With PBEsol, we obtain for KNaGa2Te4 [I422] (-1% uniaxial strain along [110]) a lowest ω$_{opt}$(Γ) (< 0 if imaginary) of 51.76 cm⁻¹.
With PBEsol, we obtain for CdZnS$_{2}$ [#156] (biaxially strained by +1% in the (10-10) plane) a theoretical E$_{gap}$ of 1.14 eV.
With RPBE+D3, we obtain for LiHgB$_{2}$ [#187] (external pressure of 6 GPa) a theoretical E$_{gap}$ of 0.00 eV.
Calculations on Sn$_{3}$SiO$_{8}$ [#148] (+3% axial strain along [11-20] at fixed cross-section) with rigid-ion Morse (force field) yield an energy relative to the unstrained structure of 11.92 meV/atom and a stress along the uniaxial loading direction (positive for tension) of 11.87 GPa.
With rigid-ion Morse (force field), we obtain for TiO$_{2}$ [#15] a volume per atom of 15.9 Å³ per atom. In experiments on TiO2 (P42/mnm), the volume is 10.38 Å³/atom (diffraction).
Calculations on ZrCoBi [F-43m] with SevenNet-0 (machine-learned potential) yield a heat of formation of -0.40 eV atom⁻¹.
Calculations on GeSi$_{7}$ [#25] (shear strain of +4.5% between the [100] and [010] directions) with PET-OMAD-S (machine-learned potential) yield an energy relative to the unstrained structure of 4.606 meV/atom and a τ$_{shear}$ of 1.602 GPa.
Calculations on VSeS [#187] with LDA yield a mean density of states in a window of roughly ±0.4 eV centred on E$_{F}$ of 0.679 states/eV per atom, a spin polarization near E$_{F}$ of -6.90 % and a maximum atom-resolved spin moment of 0.513 μ_B.